| Compound | Symmetry | Functional | Remark | Result | expt. |
|---|---|---|---|---|---|
| tetragonal PdHf2O5 | #127 | r2SCAN meta-GGA | - | enthalpy of formation -2.68 eV per atom | - |
| orthorhombic ZnPtO2 | #31 | r2SCAN meta-GGA | - | net magnetization 0.00 Bohr magnetons per atom | - |
| Ir2WTe6 | P-1 | r2SCAN+rVV10 | - | density 9.56 g/cc; decomposition energy ΔE_d (compound minus competing phases) 41 meV atom⁻¹; crystal binding energy relative to isolated atoms 4.51 eV per atom; electronic DOS g(E_F) 0.30 per eV per atom | - |
| tetragonal ScRuMoO6 | #113 | r2SCAN meta-GGA | the magnetic order is undecided | net magnetization 0.05 Bohr magnetons per atom | - |
| monoclinic Lu2MgTaO5N | #4 | r2SCANh | - | enthalpy of formation -3.16 eV per atom | - |
| TiTa2AgZnSn2Ge | P4mm | r2SCAN meta-GGA | - | V/N 18.3 Å³/atom | - |
| tetragonal Li6Ba6BeB47 | #99 | r2SCAN meta-GGA | - | density 3.66 g/cc; decomposition energy ΔE_d (compound minus competing phases) 44 meV atom⁻¹; crystal binding energy relative to isolated atoms 5.66 eV per atom; electronic DOS g(E_F) 0.10 per eV per atom | - |
| tetragonal In5Ge3 | #139 | r2SCAN meta-GGA | - | V/N 25.4 Å³/atom | - |
| BaMn3FeF11 | P63 | r2SCAN meta-GGA | - | bulk modulus K 65 GPa | - |
| monoclinic In2AlO4 | #10 | r2SCAN meta-GGA | - | net magnetization 0.00 Bohr magnetons per atom | - |
| tetragonal Fe3RhAl4 | #123 | r2SCAN meta-GGA | - | density 6.14 g/cc; decomposition energy ΔE_d (compound minus competing phases) 40 meV atom⁻¹; crystal binding energy relative to isolated atoms 4.66 eV per atom; electronic DOS g(E_F) 0.26 per eV per atom | - |
| monoclinic As2Se3 | #12 | r2SCAN meta-GGA | - | enthalpy of formation -0.11 eV per atom | As2Se3 (P21/c): formation enthalpy -0.1785 eV/atom (powder, 298.15 K, fluorine combustion calorimetry) |
| orthorhombic ScWAs3 | #57 | r2SCAN+rVV10 | - | enthalpy of formation -0.52 eV per atom | - |
| orthorhombic TaNS | #59 | r2SCAN meta-GGA | - | enthalpy of formation -1.18 eV per atom | - |
| rhombohedral AlTiN2 | #166 | r2SCAN meta-GGA | - | enthalpy of formation -1.57 eV per atom | - |
| orthorhombic GaVF3 | #74 | r2SCAN+U | - | net magnetization 0.00 Bohr magnetons per atom | - |